First-principles data

Crystal & Symmetry & System & Method & Remark & Result & lab value \\
\hline
PbHgCs$_{2}$S$_{4}$ & No. 5 & - & PET-OMat-S (machine-learned potential) & - & formation enthalpy -0.61 eV atom⁻¹ & - \\
Cd4 Mg2 S1 Se4 Te1 & C2/m, No. 12 & -2.25% biaxial strain parallel to (001) & DFT (r2SCAN) & without LO-TO splitting & maximum zone-center phonon frequency (no LO-TO splitting) 239 cm-1 & - \\
Be$_{5}$STe$_{4}$ & No. 160 & - & hybrid DFT (HSE06) & without LO-TO splitting & maximum zone-center phonon frequency (no LO-TO splitting) 599 cm-1 & - \\
chalcopyrite CdGeP2 & I-42d & -0.5% biaxial strain in the (001) plane & SCAN+rVV10 & - & E$_{strain}$ 0.415 meV per atom; half-trace of the in-plane stress tensor (compression negative) -0.552 GPa & - \\
AuCsTeSe$_{2}$ & No. 15 & - & PET-OMat-S (machine-learned potential) & - & formation enthalpy -0.51 eV atom⁻¹ & - \\
B$_{3}$N$_{2}$P & No. 44 & biaxially strained by +3.6% in the (100) plane, cell otherwise fixed & hybrid DFT (HSE06) & - & calculated band gap 1.30 eV & - \\
L12 Ru$_{3}$Nb & - & - & SCAN & - & near-Fermi-level density of states (DOS, window half-width ≈ 0.2 eV) 0.998 states/eV per atom; average Fermi velocity 5.248 10⁵ m/s & - \\
In$_{4}$YLa$_{3}$S$_{12}$ & No. 6 & - & DFT (r2SCAN) & - & average electron effective mass 0.95 mₑ & - \\
Pb$_{2}$PtCaO$_{6}$ & No. 65 & - & PET-OMat-S (machine-learned potential) & - & lowest zone-center optical phonon frequency (negative if imaginary) 64.12 cm-1 & - \\
MnGaSi & I4/mmm & +1% biaxial strain in the (001) plane & WC & - & calculated band gap 0.00 eV & - \\
hexagonal CoMnGe & No. 194 & ε_[11$\bar{2}$0] = +1.5%, uniaxial & DFT (r2SCAN) & - & magnetization M 1.45 μ_B/atom & unstrained CoMnGe (P63/mmc): net moment = 0.927 μB/atom \\
GaAlN$_{2}$ & No. 160 & under biaxial strain of -1.6% in the (0001) plane & vdW-DF-C09 & - & E$_{strain}$ 8.287 meV per atom; half-trace of the in-plane stress tensor (compression negative) -7.581 GPa & - \\
HgCd$_{3}$Sb$_{4}$As$_{4}$ & No. 160 & under biaxial strain of +3% in the (0001) plane & r²SCAN+D3(BJ)+SOC & - & mean atomic volume 25.7 Å3/atom & - \\
MgCaAsO$_{4}$F & No. 15 & at 4 gigapascals & r²SCAN+D3(BJ)-ATM & - & mean atomic volume 11.6 Å3/atom & MgCaAsO4F (C2/c) at ambient pressure: volume = 12.11 Å³/atom (diffraction) \\
TlNaS & No. 156 & - & PBEsol+D3 & - & calculated band gap 1.42 eV & - \\
Pd$_{3}$PtSr$_{2}$ & No. 166 & under biaxial strain of +1.6% in the (10$\bar{1}$0) plane & DFT (r2SCAN) & - & mean atomic volume 20.5 Å3/atom & - \\
CH$_{3}$Cl & No. 36 & at 1.5 gigapascals & r²SCAN+D3(BJ) & without LO-TO splitting & maximum zone-center phonon frequency (no LO-TO splitting) 3201 cm-1 & - \\
AlMoTi & No. 194 & fixed TiNbAl cell & SCAN+rVV10 & - & near-Fermi-level density of states (DOS, window half-width ≈ 0.2 eV) 0.562 states/eV per atom & - \\
Pt$_{2}$Mo$_{2}$Ti$_{3}$Hf & No. 107 & under biaxial strain of +1.2% in the (110) plane & DFT-PBEsol & - & lowest zone-center optical phonon frequency (negative if imaginary) 67.34 cm-1 & - \\
MgNi2Al & P4/mmm & - & DFT-PBEsol & - & ρ$_{0λ}$ averaged over transport directions 7.765 10⁻¹⁶ Ω m²; ρ$_{0λ}$ within the basal plane 7.519 10⁻¹⁶ Ω m²; bulk resistivity × MFP, c direction 8.311 10⁻¹⁶ Ω m²; VRH Poisson's ratio 0.310; polycrystalline longitudinal sound velocity 5.924 km/s; aggregate shear-wave velocity V$_{S}$ 3.110 km/s & - \\
Ag$_{6}$TeS$_{6}$ & No. 166 & - & SevenNet-0 (machine-learned potential) & - & VRH shear modulus G 6.75 GPa; E$_{Hill}$ 19.37 GPa; VRH Poisson's ratio 0.435; polycrystalline longitudinal sound velocity 3.233 km/s; aggregate shear-wave velocity V$_{S}$ 1.095 km/s; θ$_{D}$ from elastic constants 132.4 K & - \\
CdRh & No. 198 & fixed RhSn cell & DFT-PBEsol & - & near-Fermi-level density of states (DOS, window half-width ≈ 0.2 eV) 1.002 states/eV per atom & - \\
In4Ga3Sb2As5 & R3m & - & PET-OMAD-S (machine-learned potential) & - & VRH shear modulus G 26.13 GPa; E$_{Hill}$ 67.26 GPa; second-order elastic constant C$_{11}$ 93.23 GPa; second-order elastic constant C$_{12}$ 34.40 GPa; second-order elastic constant C$_{13}$ 29.35 GPa; second-order elastic constant C$_{33}$ 100.8 GPa & - \\
Rb$_{2}$TeBr$_{5}$Cl & No. 79 & - & DFT (r2SCAN) & - & highest Gamma-point phonon wavenumber of the calculated cell 238.9 cm-1; energy of mixing ΔE$_{mix}$ (reference states: Rb$_{2}$TeBr$_{6}$ and Rb$_{2}$TeCl$_{6}$, both in space group I4/m) 3.547 meV per atom & - \\